DFT results

Crystal	Symmetry	measured	Method	Average volume per atom [Å³/atom]
orthorhombic Rb₂TaNiS₄	Fddd	-	r2SCAN+rVV10	27.2
tetragonal Ba₂Eu₃Cu₂Mn₂O₁₂	I4/mmm	volume = 12.66 Å³/atom (diffraction)	r2SCAN+U	12.6
tetragonal CaRh₂Zn₄	P4₂/mnm	-	DFT-r2SCAN	16.4
orthorhombic CsCoInF₆	Imma	-	r2SCAN+U	17.4
Cr4OF11	P2	-	r2SCAN+U	11.4
monoclinic Rb₂YBiSe₄	P2/m	-	r2SCAN+rVV10	30.9
triclinic Y₃PdAg	P1̄	-	DFT-r2SCAN	25.4
monoclinic CeYb(PO₄)₂	C2	-	r2SCAN+U	12.5
ZnSnSi4O10	P4/ncc	-	DFT-r2SCAN	12.8
orthorhombic Mn₅Sb₂	Ibam	-	DFT-r2SCAN	16.8
BaPt2ZnSn	I-4m2	-	DFT-r2SCAN	22.7
hexagonal Sr₃Co(CN)₃	P6₃/m	-	DFT-r2SCAN	17.6
orthorhombic LaCuNb₂O₇Cl	Pbam	-	DFT-r2SCAN	14.8
MgPt5Ag2	I4/mmm	-	DFT-r2SCAN	15.7
rhombohedral CsScSe₂	R3̄m	-	r2SCAN+rVV10	28.7
Sc6Rh5Pd	Immm	-	DFT-r2SCAN	16.8
tetragonal C₄H₂P₂OCl₄	P4̄2₁m	volume = 19.62 Å³/atom (193 K, diffraction)	r2SCAN+rVV10	19.0
Sr2Rh2GeSi	P4mm	-	r2SCAN+rVV10	24.5
monoclinic Tl₃Sr₂PaTe₆	C2/m	-	r2SCAN+rVV10	36.7
monoclinic SrMg₁₁Rh	C2/m	-	DFT-r2SCAN	23.1
orthorhombic WRhPd	Cmcm	-	DFT-r2SCAN	14.6
monoclinic Ca₃Cu₄Zn₂	C2/m	-	DFT-r2SCAN	19.6
tetragonal Nb₅Al₃	I4/mcm	-	DFT-r2SCAN	17.2
tetragonal Rb₂HfI₂Cl₄	I4/mmm	-	r2SCAN+rVV10	33.3